Simulation summary

formula	space group	system	functional	remark	result	experimental value
tetragonal zirconium oxide	P42/nmc	-1.6% [100] uniaxial strain	PET-OMAD-S (machine-learned potential)	-	volume 11.0 Å³/atom	unstrained ZrO2 (P42/nmc): volume = 11.16 Å³/atom (diffraction)
tetragonal monocalcium ferrite	I41/amd	-	PBE0	-	largest local magnetic moment (spin contribution) 4.197 Bohr magnetons	CaFe2O4 (Pnma): ordered moment = 4 μB (for Fe, 4.2 K)
tetragonal intermetallic ZrTa2	I4/mmm	-1.5% [001] uniaxial strain	PBEsol	-	volume 19.1 Å³/atom	-
2H-CuGaO2	P63/mmc	-1% biaxial strain in the (0001) plane	PBE	-	a-axis length 2.991 Å; c-axis length 11.62 Å; crystal density 6.097 g/cc; average nearest-neighbor distance 1.908 Å; shortest Ga–neighbor distance in the first coordination shell 2.011 Å; maximum first-shell bond length around gallium 2.011 Å	unstrained CuGaO2 (R-3m): density = 6.034 g/cm³ (X-ray)
monoclinic ordered In0.5Al0.5Sb	Cm	-	PET-OMAD-S+D3(BJ) (machine-learned potential)	-	E_f 0.00 eV/atom	-
tetragonal intermetallic Co2Cu3Al5	P4/mmm	in the unit cell of Pt2Cu3Al5	r²SCAN	-	net magnetization 0.14 μB/atom	-
tetragonal intermetallic PdHgPb4	I422	-1% [001] uniaxial strain	rSCAN	-	density of states within about 0.2 eV of the Fermi energy 0.394 states/eV per atom	-
trigonal intermetallic PdCu7In4	P-3m1	-	PBEsol	-	E_f -0.05 eV/atom	-
orthorhombic Nb2S5 (niobium sulfide)	Pbam	-	PBE	-	computed band gap Eg 0.32 eV	-
trigonal Pb3Si (lead silicide)	P3m1	-	LDA	-	density of states within about 0.2 eV of the Fermi energy 0.333 states/eV per atom	-
orthorhombic B4N3P	Imm2	-	PBE+D3(BJ)	-	volume 10.5 Å³/atom	-
Ag2CuSn	Pmm2	+1% biaxial strain in the (001) plane	MACE-MPA-0 (machine-learned potential)	-	volume 18.0 Å³/atom	-
beta-germanium(IV) nitride	-	-	r²SCAN	doubtful	hole conductivity effective mass (directional harmonic mean) 5.491 m_e	-
rhombohedral PbSnSeTe	R3m	(0001) in-plane biaxial strain of -3.6%	PBEsol	-	a-axis length 4.223 Å; c-axis length 22.29 Å; crystal density 7.706 g/cc; average nearest-neighbor distance 3.012 Å; shortest Pb–neighbor distance in the first coordination shell 3.050 Å; maximum first-shell bond length around lead 3.165 Å	-
cubic intermetallic MnAu	Pm-3m	+1% [001] uniaxial strain	LDA	-	crystal density 13.97 g/cc; average nearest-neighbor distance 2.689 Å; shortest Au–neighbor distance in the first coordination shell 2.689 Å; maximum first-shell bond length around gold 2.689 Å; average transverse strain -0.490 %	-
wurtzite SiGe	P63mc	-	WC	-	computed band gap Eg 0.36 eV	Si0.5Ge0.5 (alloy, amorphous): optical gap = 1.45 eV (film, hydrogenated a-Si,Ge:H, about 50 at.% Ge, glow discharge, Tauc plot)
HfZrO4	P-4m2	-	PBE	-	elastic tensor component C11 350.6 GPa; elastic tensor component C12 220.6 GPa; elastic tensor component C13 55.05 GPa; elastic tensor component C33 264.1 GPa; elastic tensor component C44 -2.78 GPa	-
hexagonal K6MnSe4 (potassium manganese selenide)	P63mc	FM ordering	LDA	-	net magnetization 0.45 μB/atom	-
monoclinic MnSeTe	P21/c	-	PBE	doubtful: it includes the strain energy of another functional's geometry	E_f -0.17 eV/atom	-
rhombohedral La2FeAlO6 (lanthanum iron aluminum oxide)	R-3	(0001) in-plane biaxial strain of +1.5%	PBEsol	-	density of states within about 0.2 eV of the Fermi energy 0.783 states/eV per atom; spin polarization P close to the Fermi level -28.87 %; mean in-plane stress (negative in compression) 1.372 GPa	-
monoclinic ordered In0.5Ga0.25Al0.25N	P21	under +1.5% shear between [100] and [010]	PBEsol	-	lowest optical phonon frequency at Γ (imaginary shown as negative) 97.66 cm-1	-
niobium(IV) selenide	-	two-dimensional crystal	MS2	-	computed band gap Eg 0.00 eV	-
TaRe2S5Se	-	two-dimensional crystal, +1.2% in-plane uniaxial strain perpendicular to the shortest lattice vector	PBE	doubtful: the average over energy may be far from the value at the Fermi level itself, and can even change the other way	density of states within about 0.2 eV of the Fermi energy 0.386 states/eV per atom	-
Cr3Si-type Nb3Si	-	at a pressure of 4 GPa	PW91	-	computed band gap Eg 0.00 eV	Nb3Si (A15, Pm-3n) at ambient pressure: band gap = 0 eV (a metal, no gap)